Calculated properties

At the r2SCAN meta-GGA level, orthorhombic SnZn2O4 (space group Pbam) (+1% biaxial strain in the (001) plane) shows an a-axis lattice constant of 5.250 Å, a b lattice parameter of 9.687 Å, a unit cell dimension c of 3.233 Å, a mass density of 6.332 g/cc, an average nearest-neighbor distance of 1.964 Å and a minimum first-shell coordination distance d_min of O of 1.937 Å. Measurements on unstrained SnZn2O4 (spinel, Fd-3m) find a density of 6.393 g/cm³ (X-ray density).
At the GGA-PBE level, simple cubic Bi shows a mass density of 9.877 g/cc, an average nearest-neighbor distance of 3.275 Å, an a-axis lattice constant of 3.275 Å and a Bi-site bond length averaged over the 6 nearest neighbours of 3.275 Å. Experiment gives Bi (R-3m) a density of 9747 kg/m³.
At the GGA-PBEsol level, tetragonal RuCePO (space group P4/nmm) (at 20 GPa) shows a largest on-site spin moment of 0.000 μB.
At the GGA-PBEsol level, willemite-II Si3N4 (space group I-43d) (remark: without LO-TO splitting) shows a highest Γ-point phonon frequency of 923 cm^-1. Measurements on Si3N4 (P63/m) find a highest zone-centre phonon of 1047 cm⁻¹ (Raman).
According to GGA-PBE, a two-dimensional (2D) nanosheet of PtZrS2Se2 (+0.75% uniaxial strain in its plane, at right angles to a shortest lattice vector) has a directional harmonic mean hole mass ⟨1/m_h*⟩⁻¹ of 0.350 m0, a ΔE vs. the undeformed cell of 0.323 meV per atom and a uniaxial stress (tension positive) of 0.405 N/m.
According to rSCAN, monoclinic PdAgCo2 (space group P2/m) (no spin) has a mean density of states in a window of roughly ±0.4 eV centred on E_F of 2.022 states/eV per atom.
According to GFN1-xTB (tight binding), hexagonal ordered W0.75Mo0.25Se2 (space group P-6m2) (at 2 GPa) has a directional harmonic mean hole mass ⟨1/m_h*⟩⁻¹ of 0.699 m0.
According to SevenNet-l3i5 (machine-learned potential), tetragonal MoGeSi (space group P4/mmm) has a Voigt–Reuss–Hill shear modulus of 75.71 GPa, a VRH-averaged elastic modulus E of 201.9 GPa, a C11 of 262.6 GPa, a C12 of 208.4 GPa, a C13 of 108.4 GPa and a C33 of 452.6 GPa.